Formula	Symmetry	Case	Functional	Remark	Result	experiment
NaPSn	P6₃mc	-	PBEsol	-	bulk modulus 33 GPa	-
BaCd₂P₂	P3̄m1	-	r²SCANh	-	computed smallest direct gap 1.854 eV	band gap 1.51 eV (extrapolated with Varshni's formula, for 0 K, by photoluminescence)
half-Heusler CoNbSb	F4̄3m	-	LDA	-	volume 16.8 Å³/atom	-
cubic SrF2	Fm-3m	-2.4% biaxial strain in the (001) plane, other dimensions held	PBEsol	-	mean distance to the nearest neighbour 2.458 Å; shortest distance from Sr to its first shell of neighbours 2.458 Å; longest distance from Sr to its first shell of neighbours 2.458 Å	-
ordered Ti₃Al₀.₅In₀.₅C	Fm3̄m	-	PET-MAD-S 1.6 (machine-learned potential)	-	formation energy -0.70 eV/atom	-
ThCr2Si2-type Co₂LaSi₂	-	-	PBEsol	-	volume 15.6 Å³/atom	volume 16.27 Å³/atom (diffraction)
K2Te	Fm-3m	-	PET-OMAD-S (machine-learned potential)	-	shear modulus (Hill average) 6.66 GPa; Young's modulus (Hill average) 17.03 GPa; elastic constant C11 22.25 GPa; elastic constant C12 7.98 GPa; elastic constant C44 6.37 GPa; Poisson's ratio (Hill average) 0.277	-
TaTiMo2	Fm-3m	-	PET-MAD-S 1.6 (machine-learned potential)	-	lowest optical phonon at the zone centre (negative if imaginary) 177.4 cm⁻¹	-
GaBP2	P3m1	+3.6% biaxial strain in the (0001) plane, other dimensions held	LDA	-	hole mass (harmonic mean over directions) 0.304 m_e; energy relative to the unstrained cell 31.58 meV/atom; mean in-plane stress, positive in tension 8.492 GPa	-
cubic AsB	F4̄3m	-1.2% equibiaxial strain in (110)	r2SCAN	-	energy relative to the unstrained cell 5.071 meV/atom; mean in-plane stress, positive in tension -4.662 GPa	-
GeNbTa	P3m1	-	r2SCAN	without LO-TO splitting	highest zone-center phonon frequency 279 cm-1	-
β-CSi	-	+1% equibiaxial strain in (001)	PBEsol	-	volume 10.5 Å³/atom	unstrained CSi (F-43m): volume 10.35 Å³/atom (diffraction)